Calculated properties

formula  symmetry  method  remark  result  measured
Ru2IrO7  #62  r²SCAN+rVV10  -  largest site-resolved magnetic moment 0.90 μB; μ0M 0.00 T; absolute DOS spin polarization at EF 0.00 %; min(E_non-FM) − EFM -73 meV per magnetic atom  -
Mn3B  P21/m  r2SCAN  -  largest site-resolved magnetic moment 3.22 μB; μ0M 0.73 T; absolute DOS spin polarization at EF 4 %; min(E_non-FM) − EFM -167 meV per magnetic atom  -
CrSn2O6  #14  r²SCAN+U+rVV10  the magnetic order is undecided  largest site-resolved magnetic moment 1.82 μB; μ0M 0.23 T; min(E_non-FM) − EFM 0.0 meV per magnetic atom  -
Ti2CuSn  #139  r2SCAN  -  largest site-resolved magnetic moment 0.93 μB; μ0M 0.00 T; absolute DOS spin polarization at EF 0.00 %; min(E_non-FM) − EFM -26 meV per magnetic atom  -
Mn2SiC  #194  r2SCAN  -  largest site-resolved magnetic moment 1.97 μB; μ0M 0.00 T; absolute DOS spin polarization at EF 0.00 %; min(E_non-FM) − EFM -43 meV per magnetic atom  -
Fe2AgGe  #147  r2SCAN  the magnetic order is undecided  largest site-resolved magnetic moment 2.67 μB; μ0M 1.01 T; absolute DOS spin polarization at EF 9 %; min(E_non-FM) − EFM 2 meV per magnetic atom  -
Mo2CoAs3  #187  r²SCAN+rVV10  the magnetic order is undecided  largest site-resolved magnetic moment 0.24 μB; μ0M 0.00 T; absolute DOS spin polarization at EF 0.00 %; min(E_non-FM) − EFM -1 meV per magnetic atom  -
Sr2Cu2IrO5  I4/mmm  r2SCAN  -  largest site-resolved magnetic moment 0.69 μB; μ0M 0.00 T; absolute DOS spin polarization at EF 0.00 %; min(E_non-FM) − EFM -12.9 meV per magnetic atom  -
SrMn2As2  #139  r²SCANh  -  largest site-resolved magnetic moment 4.12 μB; μ0M 0.00 T  SrMn2As2 (trigonal CaAl2Si2-type, P-3m1): ordered moment 3.6 μB (for Mn, neutron diffraction)
ZrVZn  #51  r2SCAN  -  largest site-resolved magnetic moment 0.96 μB; μ0M 0.00 T; absolute DOS spin polarization at EF 0.00 %  -
FeAlB  Pmma  r2SCAN  -  largest site-resolved magnetic moment 1.53 μB; μ0M 0.26 T; absolute DOS spin polarization at EF 21 %; min(E_non-FM) − EFM -17 meV per magnetic atom  -
Ba4BiFe5O13  #186  r2SCAN  -  largest site-resolved magnetic moment 3.79 μB; μ0M 0.00 T; min(E_non-FM) − EFM -393 meV per magnetic atom  -
L12 Mn3Ge  -  r2SCAN  -  largest site-resolved magnetic moment 3.51 μB; μ0M 0.00 T; absolute DOS spin polarization at EF 0.00 %; min(E_non-FM) − EFM -115 meV per magnetic atom  ordered moment 0.87 μB (powder, for Mn, saturation magnetisation per Mn); Mn3Ge (D0_22, I4/mmm): saturation magnetisation 0.09 T (298 K)
NiCoIr2O6  P21/m  r²SCAN+U  -  largest site-resolved magnetic moment 2.52 μB; μ0M 0.00 T; min(E_non-FM) − EFM -49 meV per magnetic atom  -
Nb2Mn3Al  P63/mmc  r2SCAN  -  largest site-resolved magnetic moment 2.83 μB; μ0M 0.00 T; absolute DOS spin polarization at EF 0.00 %; min(E_non-FM) − EFM -185 meV per magnetic atom  -
SrPbTc2O6  #155  r2SCAN  -  largest site-resolved magnetic moment 1.51 μB; μ0M 0.00 T; min(E_non-FM) − EFM -335 meV per magnetic atom  -
CoNi8Si2  #71  r2SCAN  the magnetic order is undecided  largest site-resolved magnetic moment 2.12 μB; μ0M 0.00 T; absolute DOS spin polarization at EF 0.00 %; min(E_non-FM) − EFM -2 meV per magnetic atom  -
HfTi7  #229  r2SCAN  -  largest site-resolved magnetic moment 1.06 μB; μ0M 0.00 T; absolute DOS spin polarization at EF 0.00 %; min(E_non-FM) − EFM -28 meV per magnetic atom  -
NbCo3P2  #40  r²SCAN+rVV10  -  largest site-resolved magnetic moment 1.64 μB; μ0M 0.39 T; absolute DOS spin polarization at EF 98 %; min(E_non-FM) − EFM 19 meV per magnetic atom  -
BiRhRuO6  #5  r²SCAN+rVV10  -  largest site-resolved magnetic moment 1.12 μB; μ0M 0.00 T; absolute DOS spin polarization at EF 0.00 %; min(E_non-FM) − EFM -50 meV per magnetic atom  -
Li6Mn2ON2S  P4mm  r2SCAN  -  largest site-resolved magnetic moment 3.43 μB; μ0M 0.00 T; min(E_non-FM) − EFM -906 meV per magnetic atom  -
Ti6MnGe  #12  r2SCAN  -  largest site-resolved magnetic moment 0.49 μB; μ0M 0.00 T; absolute DOS spin polarization at EF 0.00 %; min(E_non-FM) − EFM -9 meV per magnetic atom  -
Li2Ni2(SO4)3  #15  r²SCAN+U  -  largest site-resolved magnetic moment 1.74 μB; μ0M 0.00 T; min(E_non-FM) − EFM -6 meV per magnetic atom  -
Co4Rh3Pt  #42  r2SCAN  -  largest site-resolved magnetic moment 2.17 μB; μ0M 1.21 T; absolute DOS spin polarization at EF 51 %; min(E_non-FM) − EFM 155 meV per magnetic atom  -
CaNiScO4  P21/c  r²SCAN+U  the magnetic order is undecided  largest site-resolved magnetic moment 1.16 μB; μ0M 0.00 T; min(E_non-FM) − EFM 0.0 meV per magnetic atom  -
KNiO2  #15  r²SCAN+U  -  largest site-resolved magnetic moment 0.81 μB; μ0M 0.00 T; min(E_non-FM) − EFM -1 meV per magnetic atom  -
Mn2GeVTe2  Cmcm  r²SCAN+rVV10  -  largest site-resolved magnetic moment 3.95 μB; μ0M 0.96 T; absolute DOS spin polarization at EF 11 %; min(E_non-FM) − EFM 29 meV per magnetic atom  -
Y3VC2N2  #194  r2SCAN  -  largest site-resolved magnetic moment 0.46 μB; μ0M 0.00 T; absolute DOS spin polarization at EF 0.00 %; min(E_non-FM) − EFM -18 meV per magnetic atom  -
α-manganese(III) oxide  #61  HSE06  -  largest site-resolved magnetic moment 3.37 μB; μ0M 0.00 T; min(E_non-FM) − EFM -17 meV per magnetic atom  ordered moment 3.5 μB (for Mn, 2 K, neutron powder diffraction)
VPd2Au  #139  LDA  -  largest site-resolved magnetic moment 1.10 μB; μ0M 0.00 T; absolute DOS spin polarization at EF 0.00 %; min(E_non-FM) − EFM -15 meV per magnetic atom  -
Co2GeTe5  C2/m  r²SCAN+rVV10  the magnetic order is undecided  largest site-resolved magnetic moment 0.47 μB; μ0M 0.02 T; absolute DOS spin polarization at EF 4 %; min(E_non-FM) − EFM 2 meV per magnetic atom  -
FeIn2Se4  I-4  r²SCAN+rVV10  -  largest site-resolved magnetic moment 3.33 μB; μ0M 0.00 T; min(E_non-FM) − EFM -14.6 meV per magnetic atom  -